Compound, Symmetry, Case, Method, Volume [Å³/atom], measured
Mg5ZnTe6, "P-31m, #162", uniaxially strained by +1% along [0001], r2SCAN+rVV10, 25.7, -
KLiCdO2, "P3m1, #156", -, DFT (PBEsol), 14.3, -
Mg6In2N, "Fm-3m, #225", -, SCAN+rVV10, 18.8, -
chalcopyrite CdSiAs2, "I-42d, #122", -, B3LYP+SOC, 25.1, -
cubic Nb3Sn, -, -, HSE12, 18.4, volume = 18.33 Å³/atom (diffraction)
BaAg2SiSe3S, "Cm, #8", -, r2SCAN meta-GGA, 25.5, -
Au5Ni, "P4/mmm, #123", -, DFT-LDA, 15.5, -
Ga4AlInAs2Sb4, "C2, #5", -, HSE06 hybrid DFT, 27.8, -